ordered AlSb0.8As0.2 in R3m was studied in PBE+D3(BJ), where its electron band mass equals 0.12 m₀. Within PW91, PtAuGe2 in Pnnm is found to have a N(E) within ~0.2 eV of EF of 0.378 states/eV per atom. ScInN2 in R-3m was studied in LDA (remark: doubtful: it includes the strain energy of another functional's geometry), where its heat of formation equals -1.35 eV atom⁻¹. Within AM05, B2 RuAl in Pm-3m is found to have a N(E) within ~0.2 eV of EF of 0.776 states/eV per atom, an average vF of 5.699 10⁵ m/s, a modulus of rigidity (Hill average) of 118.8 GPa, a polycrystalline Young's modulus (Hill) of 302.5 GPa, an elastic stiffness constant C11 of 342.9 GPa and an elastic stiffness constant C12 of 162.8 GPa. In experiments on RuAl (Pm-3m), the shear modulus is 106 GPa (polycrystal, experimental column of Table 8) and the Young's modulus is 267 GPa. CuBiAsCl in R3m was studied in PBE+D3(BJ), where its average volume per atom equals 26.6 Å³ per atom. matlockite (PbFCl) in P4/nmm (+1.5% biaxial strain in the (001) plane) was studied in PBE, where its directionally averaged hole effective mass (harmonic mean) equals 1.506 m₀, its strain energy Es equals 1.540 meV/atom and its average in-plane normal stress (+ tensile, − compressive) equals 0.869 GPa. Within AM05, GeSb2Te4 in I-4m2 (remark: doubtful: it includes the strain energy of another functional's geometry) is found to have a heat of formation of 0.01 eV atom⁻¹. When GeSb2Te4 (phase not stated) is measured, the formation enthalpy is -92 kJ/mol, or -0.136 eV/atom. Within PBEsol, 4H-BaSrMn2O6 ((0001) biaxial strain, ε∥ = +3%, ε⊥ = 0) (remark: not the ground state) is found to have a largest local magnetic moment (spin contribution) of 2.670 μ_B and an average in-plane normal stress (+ tensile, − compressive) of 8.223 GPa. SnO (tin monoxide) in Cmce was studied in HSE06@PBE, where its theoretical lowest direct band-gap energy E_dir equals 2.397 eV. In experiments on SnO (P4/nmm), the smallest direct gap is 2.27 eV. La2Mn3FeSi4 in P-4m2 was studied in PBE, where its lattice constant a equals 4.006 Å and its unit cell dimension c equals 10.55 Å. Within PBE, ordered Ge0.875Si0.125 in P3m1 (remark: doubtful: it includes the strain energy of another functional's geometry) is found to have a heat of formation of 0.03 eV atom⁻¹. Within PBEsol, Cu2GaAlO4 in P-3m1 (remark: without LO-TO splitting) is found to have a maximum zone-center phonon frequency (no LO-TO splitting) of 779 cm⁻¹. A freestanding sheet of MoReS4 (+3% in-plane biaxial strain) was studied in r²SCAN+SOC, where its N(E) within ~0.2 eV of EF equals 0.378 states/eV per atom. ordered Mg0.5Zn0.5O in P3m1 (P3m1 site ordering, fraction of unlike pairs = 38%) was studied in SevenNet-0 (machine-learned potential), where its heat of formation equals -2.07 eV atom⁻¹. Within PBE, a freestanding sheet of Sn2GeS6 is found to have a lattice constant a of 6.258 Å, a mean NN distance of 2.483 Å and a thickness t measured between outermost atomic centres of 2.899 Å. Within PBEsol, wurtzite indium nitride is found to have a bulk elastic modulus of 135 GPa. Experiment gives InN (P63mc) a bulk modulus of 140 GPa (wurtzite, 300 K, adiabatic, derived from measured elastic constants).